{"formula": "Ru", "case": "+2.25% biaxial strain parallel to (0001)", "xc": "GGA-PBEsol", "remark": "without LO-TO splitting", "highest zone-center phonon [cm-1]": 271}
{"formula": "LaAuGa3", "sg": "I-4m2", "xc": "LAK", "density of states within about 0.2 eV of the Fermi level [states/eV per atom]": 0.233}
{"formula": "ordered Sn0.2Si0.8C", "sg": "R3m", "case": "-1.5% biaxial strain parallel to (10-10)", "xc": "GGA-PBEsol", "lattice constant c [Å]": 38.62, "density [g/cm³]": 4.344, "mean distance to the nearest neighbour [Å]": 1.882, "shortest distance from C to its first shell of neighbours [Å]": 1.831, "longest distance from C to its first shell of neighbours [Å]": 2.037, "strain normal to the (10-10) plane [%]": 0.619}
{"formula": "dhcp Pd", "sg": "P63/mmc", "case": "+3% biaxial strain in the (0001) plane, other dimensions held", "xc": "revPBE+SOC", "density of states within about 0.2 eV of the Fermi level [states/eV per atom]": 2.309, "mean Fermi velocity [10⁵ m/s]": 2.008}
{"formula": "Sn", "sg": "Ia-3", "xc": "GGA-PBE", "density of states within about 0.2 eV of the Fermi level [states/eV per atom]": 0.253}
{"formula": "N2 O1 Si2", "sg": "Cmc2_1", "case": "under uniaxial strain of +2.4% in the [100] direction, other dimensions fixed", "xc": "GLLB-SC", "electron effective mass [m_e]": 0.48}
{"formula": "Ge3 La1 Rh1", "sg": "I4mm", "xc": "r²SCAN", "volume [Å³/atom]": 20}
{"formula": "ordered Ga0.5Al0.5P", "sg": "R3m", "case": "+2.4% biaxial strain parallel to (0001)", "xc": "GGA-PBEsol", "strain normal to the (0001) plane [%]": -1.175}
{"formula": "Sc2HfSiO7", "sg": "Cm", "xc": "r2SCANh", "calculated band gap [eV]": 6.0}
{"formula": "K2SnGeCl6", "sg": "Pm", "xc": "SevenNet-0 (machine-learned potential)", "formation energy [eV/atom]": -1.5}
{"formula": "Pb2AsNbO6", "sg": "Pmm2", "xc": "mBJ", "hole mass (harmonic mean over directions) [m_e]": 0.288}
{"formula": "Ga1 O4 P1", "sg": "I-4", "case": "uniaxially strained by +1.2% along [110]", "xc": "r²SCAN", "volume [Å³/atom]": 15, "experiment": "unstrained Ga1 O4 P1 (P3121): volume = 12.60 Å³/atom (173 K, diffraction)"}
{"formula": "BaYbPBr", "sg": "R3m", "case": "-1.2% uniaxial strain along [0001]", "xc": "GGA-PBE", "mean transverse strain [%]": 0.289}
{"formula": "Cd1 Ge2 O4 Sn1", "sg": "Cm", "xc": "rev-vdW-DF2", "density [g/cm³]": 6.232, "mean distance to the nearest neighbour [Å]": 1.985, "lattice constant a [Å]": 4.895, "lattice constant b [Å]": 4.581, "lattice constant c [Å]": 10.59, "β of the conventional cell [°]": 98.83}
{"formula": "Co2 Ni1 Pt1", "sg": "P3m1", "case": "uniaxially strained by -1.6% along [1-100]", "xc": "PW91", "density of states within about 0.2 eV of the Fermi level [states/eV per atom]": 0.898, "mean Fermi velocity [10⁵ m/s]": 3.527, "spin polarisation near the Fermi level [%]": -62.34, "largest spin moment on one atom [μB]": 1.793, "energy relative to the unstrained cell [meV/atom]": 3.102, "uniaxial stress, positive in tension [GPa]": -5.075}
{"formula": "Mo3 Re1 S4 Se4", "sg": "P3m1", "case": "(0001) biaxial strain, ε∥ = -2.25%, ε⊥ = 0", "xc": "r2SCAN+rVV10", "magnetic moment [μB/atom]": 0.1}
{"formula": "GeBiSbTe4", "sg": "R3m", "case": "+2% biaxial strain in the (0001) plane, other dimensions held", "xc": "rev-vdW-DF2", "mean distance to the nearest neighbour [Å]": 3.037, "shortest distance from Sb to its first shell of neighbours [Å]": 3.056, "longest distance from Sb to its first shell of neighbours [Å]": 3.194}
{"formula": "cubic perovskite CsCdF3", "sg": "Pm-3m", "xc": "GGA-PBE", "volume [Å³/atom]": 19}
{"formula": "ordered AlAs0.5Sb0.5", "sg": "Pmn2_1", "case": "uniaxially strained by -1.5% along [010]", "xc": "GGA-PBEsol", "remark": "doubtful", "mean electronic relative permittivity": 11.11, "long-wavelength refractive index (mean over directions)": 3.334}
{"formula": "SiS2-type BeBr2", "xc": "PBE+D3(BJ)", "remark": "without LO-TO splitting", "highest zone-center phonon [cm-1]": 593, "experiment": "highest zone-centre phonon = 585 cm⁻¹ (powder, Raman spectroscopy)"}
{"formula": "Ba2SnZrO6", "sg": "P4/mmm", "xc": "SevenNet-0 (machine-learned potential)", "lowest optical phonon at the zone centre (negative if imaginary) [cm⁻¹]": 77.11}
{"formula": "Heusler TiCo2Mn", "sg": "Fm-3m", "xc": "GGA-PBE", "lattice constant a [Å]": 5.839, "density [g/cm³]": 7.364, "mean distance to the nearest neighbour [Å]": 2.528, "shortest distance from Co to its first shell of neighbours [Å]": 2.528, "longest distance from Co to its first shell of neighbours [Å]": 2.528}
{"formula": "rutile FeF2", "xc": "GGA-PBE", "largest spin moment on one atom [μB]": 3.285, "experiment": "ordered moment = 4 μB (for Fe, 23 K)"}
{"formula": "Cl2 F3 Li5", "sg": "R-3m", "xc": "HSE", "calculated band gap [eV]": 6.2}